Computed values

We ran DFT (r2SCAN) on tetragonal LiNi2P2 (I4/mmm, No. 139) (+4.5% (001) biaxial strain) and found that its lattice constant a is 3.908 Å, its lattice constant c is 8.836 Å, its density is 4.585 g/cm³, its mean distance to the nearest neighbour is 2.364 Å, its shortest distance from P to its first shell of neighbours is 2.184 Å and its longest distance from P to its first shell of neighbours is 2.251 Å. When unstrained LiNi2P2 (I4/mmm) is measured, a = 3.764, c = 9.202 Å (diffraction).
We ran HSE06+D3(BJ) on trigonal Hf3PtSe8 (P-3m1, No. 164) ((0001) plane strained biaxially by +1.6%, remaining dimensions unchanged) and found that its computed band gap is 0.45 eV.
When orthorhombic NbSi2 (Cmcm, No. 63) is calculated with CHGNet 0.3.0 (machine-learned potential) (remark: without LO-TO splitting), the highest zone-center phonon is 387 cm⁻¹.
When PdSn2 (Pnnm) is calculated with PET-MAD-S 1.6 (machine-learned potential), the bulk modulus is 79 GPa.
When YCu2Sn (Fm-3m) is calculated with vdW-DF2, the density of states within about 0.2 eV of the Fermi level is 0.354 states/eV per atom and the mean Fermi velocity is 8.180 10⁵ m/s.
We ran MS-B86bl on rhombohedral In3Al2N4As (R3m, No. 160) ((10-10) plane strained biaxially by -3%, remaining dimensions unchanged) and found that its density of states within about 0.2 eV of the Fermi level is 0.046 states/eV per atom.
When trigonal Ca2SCl2 (P-3m1, No. 164) is calculated with r²SCAN+D3(BJ) (remark: doubtful), the mean lattice thermal conductivity at 300 K is 5.619 W/(m K), the lattice thermal conductivity along the c axis at 300 K is 1.611 W/(m K) and the mean lattice thermal conductivity at 300 K with a single isotope of each element is 5.739 W/(m K).
We ran DFT-PBEsol on Cu2Hg2Ga2TeS5 (P1) and found that its bulk modulus is 69 GPa.